Computed values

MnPdCl₆ (manganese palladium chloride) in R-3, No. 148 by r2SCAN+U+rVV10 => atomic volume 21.5 Å3/atom
CoMoTeO6 in P21212 by r2SCAN+rVV10 => atomic volume 12.9 Å3/atom [measured: volume = 12.94 Å³/atom (150 K, diffraction)]